Computed values

When TiCu (P4/nmm) is measured, the formation enthalpy is -22.25 kJ/mol (calorimetry). Within PET-OMat-S (machine-learned potential), TiCu [Pmma] (remark: doubtful: it relaxed to a cell whose proportions differ from the given one's by over 8%) is found to have a formation energy of -0.08 eV/atom.